Simulation summary

* monoclinic zirconium tetraiodide (space group C2/c, #15), under biaxial strain of -2.25% in the (001) plane: PET-OMAD-S+D3(BJ) (machine-learned potential) E_strained − E_unstrained 4.725 meV atom⁻¹, mean in-plane stress σ∥ (positive = tensile) -1.061 GPa
* tetragonal B2 Cr5 Si1 (space group I4/mcm, #140), lattice fixed to that of V5B2Si: LDA DOS within ~0.4 eV of EF 1.162 states/eV per atom
* rhombohedral H1 Li1 O6 Ta2 (space group R3, #146): mBJ calculated bandgap energy 4.73 eV
* tetragonal CaTiO3 (space group I4/mcm), +1.5% uniaxial strain along [100]: PBEsol E_strained − E_unstrained 1.897 meV atom⁻¹, uniaxial stress (+ tensile, − compressive) 3.659 GPa
* trigonal Bi3 Se1 Te2 (space group P3m1, #156), under biaxial strain of -1% in the (0001) plane: PBE+D3(BJ) εzz (z normal to the (0001) plane) 1.135 %
* hexagonal Ga1 In1 Se2 (space group P63mc, #186): PET-MAD-S 1.6+D3(BJ) (machine-learned potential) VRH shear modulus G 17.03 GPa, aggregate Young's modulus Y (VRH) 43.02 GPa, elastic stiffness c11 80.58 GPa, elastic stiffness c12 23.75 GPa, elastic stiffness c13 11.05 GPa, elastic stiffness c33 39.87 GPa
* tetragonal Hf1 O6 Pb2 Ti1 (space group P4/mmm, #123): PBEsol calculated bandgap energy 1.66 eV
* trigonal Mo1 N4 W2 Zr1 (space group P3m1, #156): PET-OMAD-S (machine-learned potential) frequency of the lowest Γ-point optical mode (negative values denote imaginary frequencies) 103.4 cm⁻¹
* GaFeO3 (space group R-3), -3% uniaxial strain along [1-100]: PBEsol max. atomic spin moment ms 3.845 μB, E_strained − E_unstrained 6.964 meV atom⁻¹, uniaxial stress (+ tensile, − compressive) -7.405 GPa [experimental value: unstrained GaFeO3 (Pna21): ordered moment 4.5 μB (for Fe, Fe2 site)]
* CsPbCl2Br perovskite (space group P4/mmm, #123): PBE calculated bandgap energy 1.77 eV [experimental value: CsPbCl2Br (alloy, Pnma): band gap 2.88 eV]
* trigonal Au1 B2 C2 In1 (space group P-3m1, #164), lattice fixed to that of InHgB2C2: PBE DOS within ~0.2 eV of EF 0.369 states/eV per atom
* orthorhombic Ba2 Fe1 O6 V1 (space group Pmm2, #25), under biaxial strain of -4.5% in the (100) plane: r2SCAN calculated bandgap energy 0.00 eV